Computed values

r²SCAN run on CdS in R3m, no. 160 finished: formation energy per atom = -0.81 eV per atom [lab value: CdS (α, wurtzite, P63mc): formation enthalpy = -34.5 kcal/mol (298 K)]
r²SCAN run on BeTaN₂(0001) slab in P6₃mc, no. 186 finished: specific surface energy = 1.60 J/m2
r2SCAN+rVV10 run on KAlSnSb₂ in P3m1, no. 156 finished: compression modulus = 32 GPa
r2SCAN+U run on BeNiO3 in P63/mmc finished: magnetic moment = 0.00 Bohr magnetons per atom
PBEsol, with the gap widened to HSE06's run on BC2N in R3m, carriers: holes finished: electronic part of the relative permittivity after widening the bandgap to that of HSE06 = 4.9, static relative permittivity ε_r with the bandgap opened to match HSE06 = 5.8
r2SCAN+rVV10 run on ZrTiNb₃In in P4mm, no. 99 finished: density ρ = 7.73 g cm⁻³, E_hull (compound itself excluded from the hull) = 32 meV per atom, atomization energy per atom = 5.77 eV per atom, DOS at the Fermi level = 1.06 per eV per atom
r²SCAN run on Gd₉Ti₆NbO₂₈ in R3̄m, no. 166 (remark: the magnetic order is undecided) finished: largest local moment = 6.84 μ_B, spontaneous magnetization = 0.15 T, lowest energy among non-FM spin configurations, referenced to FM = -3 meV per magnetic atom
HSE06+D3 run on Ag₂BeSiTe₄ in I4̄2m, no. 121 finished: magnetic moment = 0.00 Bohr magnetons per atom
HSE run on Ba₃LaSb₃ in R3c, no. 161 finished: calculated E_g (direct) = 1.13 eV
r²SCAN run on alpha-NbO₂ in I4₁/a, no. 88 finished: calculated energy gap = 0.71 eV [lab value: band gap = 0.88 eV]
HSE run on CuGaSnTe₄ in I4̄, no. 82 finished: formation energy per atom = -0.32 eV per atom
r2SCAN, at 300 K with vibrations run on Er₂SiO₄Se in Pbcm, no. 57 finished: r2SCAN volume at 300 K including vibrational effects = 13.78 A^3/atom
HSE run on La2Sn2O7 in Fd-3m finished: formation energy per atom = -2.64 eV per atom [lab value: formation enthalpy = -3091 kJ/mol (drop solution calorimetry with the oxides' enthalpies)]
rev-vdW-DF2 run on AgSbTe₄ in Cmcm, no. 63 finished: volume = 29.4 A^3/atom
r2SCAN with spin-orbit coupling run on PtS₂ in Fd3̄m, no. 227 finished: Rashba contribution to the spin texture at the conduction band edge (r2SCAN) = 0.00 %, ΔE_valley (VBM, r2SCAN) = 0.000 meV
r²SCAN run on MgTa₃N₄(011̄4) slab in P3̄m1, no. 164 finished: specific surface energy = 1.98 J/m2
r²SCAN run on CdGe4As2 in I41/amd finished: formation energy per atom = -0.04 eV per atom
r2SCAN+D4 run on TaAlSi in Cmcm finished: calculated energy gap = 0.00 eV
GGA-PBEsol run on NiOsTe₄ in P2₁/c, no. 14 finished: volume = 21.5 A^3/atom
r²SCAN run on RuIr₂ZnGa₂Ge₂ in Pnna, no. 52 finished: formation energy per atom = -0.37 eV per atom
r²SCAN run on MgZr2N3 in Immm finished: smallest eigenvalue of the plasma frequency tensor = 4.22 eV, principal plasma energy ratio ħω_p,mid/ħω_p,max = 0.88, flat-surface solar absorptance = 49 %, daylight transmittance at a film thickness of 10 nm = 73 %, −ε_1/ε_2 at 633 nm = 0.00, reflectance at 633 nm = 38 %
HSE run on Ca2HgGe in Fm-3m finished: calculated energy gap = 0.05 eV
r²SCAN run on MgAgAs(110) slab in F4̄3m, no. 216 finished: specific surface energy = 0.65 J/m2
HSE run on ZnBe₂N₂ in R3̄m, no. 166 finished: formation energy per atom = -0.61 eV per atom
r2SCAN+D4 run on ZrO(SeO₃) in P2₁/m, no. 11 finished: magnetic moment = 0.00 Bohr magnetons per atom
r2SCAN+rVV10 run on NiAs₂S₄(100) slab in P2₁/c, no. 14, without spin polarization finished: ionization energy = 5.31 eV
r2SCAN+U run on Fe5O6 in P-1 finished: volume = 10.7 A^3/atom
r²SCAN run on Ti₃AlN in Pm3̄m, no. 221 finished: formation energy per atom = -1.03 eV per atom
G0W0 with spin-orbit coupling run on ScMoB₄ in Pbam, no. 55 finished: calculated energy gap = 0.38 eV
HSE run on AsP3 in R3 finished: calculated E_g (direct) = 2.09 eV, density ρ = 3.42 g cm⁻³
r2SCAN+rVV10 run on CoTaO4 in P21/c (remark: the magnetic order is undecided) finished: magnetic moment = 0.00 Bohr magnetons per atom
r²SCAN run on CoTiSe in R3m, no. 160 finished: current spin polarisation (positive for majority spin) = 0.00 %, minimum plasma frequency over all directions = 0.94 eV, maximum plasma frequency over all directions = 1.33 eV, ρλ = 82.0 10⁻¹⁶ Ω m², (ρλ)_min (best transport axis) = 58.7 10⁻¹⁶ Ω m², resistivity–mean free path product along the least favorable axis = 102.5 10⁻¹⁶ Ω m²